Simulation summary

formula  symmetry  system  expt.  method  remark  result
ZrVC₂  R3̄m  -  -  MACE-MPA-0 (machine-learned potential)  -  cell volume per atom 11.0 Å³ per atom
GaInO₃  R3̄  -  -  DFT (PBEsol)  -  relative permittivity εr (electronic contribution, averaged over directions) 4.777; directionally averaged long-wavelength refractive index 2.186
ordered PbTe₀.₇₅Se₀.₂₅  Pm3̄m  -  -  DFT (PBE)  -  density 7.829 g/cm^3; nearest-neighbor distance averaged over all atoms 3.246 angstrom; a-axis lattice constant 6.493 angstrom; avg. distance from Se to its 6 NNs 3.246 angstrom; avg. distance from Te to its 6 NNs 3.246 angstrom
Ti₃Al₅  Pmmm  -  -  DFT (PBEsol)  -  a-axis lattice constant 3.882 angstrom; b 3.998 angstrom; c-axis lattice parameter 8.055 angstrom
calcite-type FeBO₃  R3̄c  neutral interstitial H atom, 40-atom supercell, referenced to the pure elements  -  DFT (PBE)  -  energy of formation 0.01 eV
CoCuSi₂(010)  Pmn2₁  film 15.5 angstroms in thickness  -  MACE-MPA-0 (machine-learned potential)  -  specific surface energy 1.67 J m-2
beta-AlGaO₃  C2/m  -  AlGaO3 (alloy, R-3c): band gap 6.45 eV (film, XPS energy-loss onset)  HSE06@PBE  -  calculated direct band gap 4.843 eV
CdZnSe2  P3m1  (11-20) surface, 8.3 Å film  bulk CdZnSe2 (alloy, F-43m): band gap 2.1 eV (experimental value quoted from Adachi's 2009 compilation)  HSE06@PBE  -  calculated electronic band gap 2.66 eV
ScGe₂SbTe₅  P3m1  neutral missing Sb atom, 36-atom supercell, referenced to the pure elements  -  DFT (PBEsol)  doubtful: it includes the strain energy of another functional's geometry  energy of formation 1.22 eV
rock-salt YAs(001)  Fm3̄m  film 8.7 angstroms in thickness  -  DFT (PBEsol)  doubtful: it includes the strain energy of another functional's geometry  specific surface energy 0.80 J m-2
CoTe2  P-3m1  sheet, 2 layers  bulk CoTe2 (Pnnm): band gap 0 eV (a metal, no gap)  vdW-DF-C09  -  calculated electronic band gap 0.00 eV
ordered Hg₀.₄Zn₀.₆S  P1  neutral interstitial H atom, 30-atom supercell, referenced to the pure elements  -  WC  doubtful: it includes the strain energy of another functional's geometry  energy of formation 2.12 eV
Cu3Au-type TiZn₃(111)  -  film 13.4 angstroms in thickness  -  DFT (PBEsol)  -  E_vac − EF 3.99 eV
AuAg₃(112̄0)  R3̄m  film 4.4 angstroms in thickness  -  DFT (PBE)  -  nearest-neighbor distance averaged over all atoms 2.861 angstrom; slab thickness between the outermost nuclei 2.851 angstrom; smallest interatomic separation 2.826 angstrom
Al2GaTe2S2  Pm  -  -  r2SCAN meta-GGA  doubtful: it includes the strain energy of another functional's geometry  ΔEf -0.60 eV per atom
Mg₂Sn₃O₈  C2/m  -  -  DFT (PBEsol)  -  calculated electronic band gap 2.33 eV
ordered InTe₀.₅S₀.₅(110)  Pmn2₁  film 7.8 angstroms in thickness  -  revTPSS  -  E_vac − E_CBM 4.58 eV
ordered Cs₁.₅Rb₀.₅PtCl₆  P4̄m2  -  -  DFT (PBE)  -  relative permittivity εr (electronic contribution, averaged over directions) 2.945; directionally averaged long-wavelength refractive index 1.716
rhombohedral Bi(112̄0)  -  film 9.2 angstroms in thickness  Bi (R-3m): work function 4.22 eV (photoelectric)  PBEsol+D3(BJ)  -  E_vac − EF 4.15 eV
Ge2SeTe  P21/m  sheet, 2 layers  -  r2SCAN+rVV10  doubtful: the cells may differ in a second way, such as a distortion that only some of them made, so their differences needn't come from the stated change  direction-averaged hole mass mh (harmonic mean) 0.086 m₀
ordered AgCl₀.₅Br₀.₅  Imma  Pb incorporated on the Ag sublattice (next to 2 Br and 4 Cl), 1/16 substitution  -  DFT (PBE)  -  calculated maximum gap around the Fermi energy 0.864 eV; calculated ε(lowest unoccupied) − ε(highest occupied) 0.000 eV
Si3C  R3m  (11-20) surface, 8.2 Å film  -  r2SCAN meta-GGA  -  E_vac − EF 4.85 eV
Sc3Al  P63/mmc  (0001) surface, 5.0 Å film  -  r2SCAN meta-GGA  -  specific surface energy 1.36 J m-2
rock-salt ScS(110)  Fm3̄m  film 5.5 angstroms in thickness  -  MACE-MPA-0 (machine-learned potential)  -  specific surface energy 0.89 J m-2